First-principles data

## SrPdH4 (Immm), +3% shear strain between [001] and [100]
r2SCAN results
total energy per atom referenced to zero strain: 0.343 meV per atom
shearing stress: 0.297 GPa

## Cs$_2$FrO$_4$Ta (I$\bar{4}$2m)
HSE06 results
E$_f$: -2.2 eV atom⁻¹

## O$_5$Ta$_2$ (Cmmm)
HSE06 results
remark: without LO-TO splitting
highest-frequency Γ mode without LO–TO splitting: 864 cm^-1

## NbWSe2Te2 (P-6m2)
r2SCAN results
remark: doubtful: it includes the strain energy of another functional's geometry
E$_f$: -0.5 eV atom⁻¹

## HfSe$_2$Te$_2$Zr (P$\bar{3}$m1)
optB88-vdW results
E$_f$: -1.2 eV atom⁻¹

## AlAsO$_4$ (I$\bar{4}$)
SevenNet-0 (machine-learned potential) results
cell volume per atom: 17 A^3/atom
measured: AlAsO4 (P3121): volume = 13.61 Å³/atom (173 K, diffraction)

## HfS$_2$Se$_4$Zr$_2$ (P3m1), ε$_{biax}$ = -1.5% in the (0001) plane
r2SCAN+D3(BJ) results
total energy per atom referenced to zero strain: 5.345 meV per atom
average of the two in-plane principal stresses (tension taken as positive): -2.396 GPa

## KSrTlCl6 (P312)
LDA results
remark: doubtful
orientationally averaged effective hole mass (harmonic average): 6.101 m0

## O (Cmcm)
HSE06+D3 results
cell volume per atom: 12 A^3/atom

## Al (P6/mmm)
SevenNet-0 (machine-learned potential) results
remark: without LO-TO splitting
highest-frequency Γ mode without LO–TO splitting: 264 cm^-1

## CuCdAlS3 (Cm)
DD-r2SCANH results
theoretical minimum direct band gap: 2.288 eV

## CdHgS$_3$Zn (P3m1)
PET-MAD-S 1.6 (machine-learned potential) results
elastic modulus C$_{44}$: 16.21 GPa
isotropic Poisson ratio (VRH): 0.365
isotropic aggregate V$_P$: 3.929 km/s
isotropic aggregate V$_S$: 1.813 km/s
Debye temperature (elastic): 212.1 K